First-principles data

## CsLiGa2I8 (space group R-3)
r2SCAN+rVV10 results
band centre from the valence band top (filled shells, I 5p): -1.35 eV

## hexagonal strontium nickel gold phosphide Sr2NiAuP2 (space group #187)
r²SCAN results
mean interband ε2 from 800 to 2500 nm: 12

## HoMn2O5 (space group Pbam)
HSE results
remark: 4f levels left out
calculated least direct gap: 3.11 eV

## delafossite CuGaO2 (space group R-3m)
r²SCAN results
gap slope with pressure: 26.3 meV/GPa
calculated gap slope with log volume: -4.38 eV
calculated least direct gap slope with log volume: -5.40 eV
hydrostatic bulk modulus: 167 GPa
lab value: bulk modulus = 202 GPa (delafossite, powder)

## Sr2AuBi2 (space group C2/m)
r2SCAN+rVV10 results
permittivity at 633 nm (ε1): 9.3
permittivity at 633 nm (ε2): 16

## rhombohedral intermetallic BaRh2Cu (space group #166)
r²SCAN results
reflectance (450 nm): 57 %
reflectance (550 nm): 57 %
reflectance (633 nm): 51 %
reflectance (650 nm): 51 %

## monoclinic gallium chromium selenide GaCrSe3 (space group #11)
HSE results
calculated band gap: 1.53 eV

## tetragonal LiGeBO4 (space group #82)
r²SCAN results
elastic constant (C16): -3.1 GPa

## tetragonal intermetallic Zr2GaBi3 (space group #115)
r²SCAN results
mean Bader charge (Zr): 1.37 e
mean Bader charge (Ga): -0.41 e
mean Bader charge (Bi): -0.78 e

## tetragonal intermetallic YNi2Zn9 (space group #141)
r²SCAN results
colour CIELAB (L*): 80
colour CIELAB (a*): 3
colour CIELAB (b*): -2
colour CIELAB (C*): 4

## rhombohedral Ra2AsCl (space group #166)
r2SCAN+rVV10 results
distance to the next valence band: 0.00 eV

## orthorhombic intermetallic Ti2Pd3Pt (space group #65)
r²SCAN results
unscreened plasma energy of free electrons: 3.52 eV
least unscreened plasma energy over polarisations: 2.90 eV
lowest plasmon: 10.09 eV
sunlight absorbed by an opaque piece: 42 %
daylight through a 10 nm film: 16 %
width of hyperbolic range: 0.00 eV

## tetragonal copper indium germanide Cu5InGe (space group #123)
r²SCAN results
states at the Fermi level: 0.31 per eV per atom

## AlAsS4 (space group P222)
r2SCAN+rVV10 results
volume: 25.6 Å³ per atom

## YSc2Mg2 (space group Cmcm)
r²SCAN results
electrons per atom (filled shells, Y 4d): 2.5
band centre from the Fermi level (filled shells, Y 4d): -1.10 eV
electrons per atom (filled shells, Sc 3d): 1.9
band centre from the Fermi level (filled shells, Sc 3d): -0.85 eV

## NdCu3Ru4O12 (space group Im-3)
r2SCAN+U results
states at the Fermi level: 0.28 per eV per atom